DFT results

Mg3CrN4 in Pmn21 | derived from the RPA on formation and cohesion (on PBEsol's orbitals) | random-phase approximation (RPA) formation energy E_f normalized per N atom: -1.46 eV
monoclinic GaNa3O6Te in C2, No. 5 | DFT (r2SCAN) | magnetic moment per atom: 0.00 μB per atom
tetragonal H4MgRh3 in P4/mmm, No. 123 | DFT (r2SCAN) | magnetic moment per atom: 0.00 μB per atom
rhombohedral Al3Hf2Ni in R-3m, No. 166 | DFT (r2SCAN) | E_coh: 5.27 eV/atom
NaLiV2O4 in C2/m | r2SCAN+U | density ρ: 4.19 g/cm³ | energy above the convex hull of competing phases: 4 meV per atom
monoclinic CoKO4Sn in P2/m, No. 10 | r2SCAN+U | formation enthalpy: -1.67 eV/atom
monoclinic HgO4W in C2/c, No. 15 | DFT (PBE) | computed band-gap energy: 2.39 eV
trigonal Hg3SeTe2 in P3112, No. 151 | a Pourbaix diagram (r2SCAN+rVV10, with tabulated energies of ions and oxides) | maximum percentage of non-O, non-H atoms lost to dissolution or gas evolution at pH 1 from −0.7 to 0.7 V: 67 % | PBR based on oxygen-containing solid products at the largest decomposition driving force (pH 1, −0.7 to 0.7 V): 0.0 | maximum Pourbaix decomposition energy at pH 1 from −0.7 to 0.7 V: 0.38 eV/atom
α-MgO4S | DFT (r2SCAN) | clamped-ion permittivity ε_∞ computed with the r2SCAN functional: 2.51
Cr2ZrWO8 in P2 | DFT (r2SCAN) | density ρ: 6.49 g/cm³ | energy above the convex hull of competing phases: 51 meV per atom | E_coh: 6.29 eV/atom
monoclinic CCoMnSiSm in C2/m, No. 12 | DFT (PBEsol) (remark: 4f moments left out) | magnetic moment per atom: 0.00 μB per atom
orthorhombic BCTh in Cmcm, No. 63 | rev-vdW-DF2 | cell volume per atom: 14.5 Å³/atom